DFT results

r2SCAN run on Mn3N4 (121) surface (Pnma) finished: surface energy per unit area = 1.6 J/m2
r2SCAN+rVV10 run on InZrTe (P4/nmm) finished: magnetic moment per atom = 0.0 Bohr magnetons per atom
r2SCAN+U run on Gd7Cu16FeO32 (P2) finished: crystallographic density D_x = 7.27 g/cc, E_hull (compound itself excluded from the hull) = 21 meV per atom
HSE06 run on HgSi2O4 (P3m1) finished: calculated smallest direct gap = 3.51 eV, calculated fundamental gap including spin–orbit effects = 2.83 eV, crystallographic density D_x = 3.24 g/cc, E_hull (compound itself excluded from the hull) = 40 meV per atom
r2SCAN run on Hf2(BO4)(AsO4) (I-4) finished: crystallographic density D_x = 8.36 g/cc, E_hull (compound itself excluded from the hull) = 148 meV per atom, atomisation energy per atom = 6.40 eV atom⁻¹
r2SCAN+rVV10 run on B2 rubidium bromide, face: (1 0 0) finished: surface energy γ of the (100) face with its energetically favored termination = 0.40 J/m2
r2SCAN run on CsTa3Se6 (P-62m) finished: cell volume per atom = 29 Å³ per atom
r2SCAN run on Mg13Cu15Be5 (Cm) finished: crystallographic density D_x = 4.73 g/cc, E_hull (compound itself excluded from the hull) = 19 meV per atom, atomisation energy per atom = 3.12 eV atom⁻¹, electronic DOS g(E_F) = 0.30 per eV per atom
HSE06 run on BiInS3 (Pnma) finished: calculated smallest direct gap = 1.69 eV, calculated fundamental gap including spin–orbit effects = 1.38 eV; vs experiment: BiInS3 (Pnma): band gap = 1.3 eV (film, 500 nm, optical absorption)
r2SCAN run on Ta13VB4C12 (P-3m1) finished: crystallographic density D_x = 13.56 g/cc, E_hull (compound itself excluded from the hull) = 19 meV per atom, atomisation energy per atom = 8.16 eV atom⁻¹, electronic DOS g(E_F) = 0.33 per eV per atom
r2SCAN run on KGa11O17 (P63/mmc) finished: bulk modulus B = 149 GPa
DD-RSH-CAM run on 3C-SiC (F-43m) finished: calculated E_g^dir − E_g (DD-RSH-CAM) = 3.50 eV
r2SCAN run on CsSiC3 (P-3m1) finished: bulk modulus B = 72 GPa
r2SCAN run on Zr12Sn2WTcO32 (Fmm2) finished: cell volume per atom = 11 Å³ per atom
r2SCAN run on Ru5Al6 (Immm) finished: E_ad of F using r²SCAN = -1.73 eV
HSEsol run on Ba16Al8SnSb7S39Cl (Cm) finished: calculated bandgap = 2.0 eV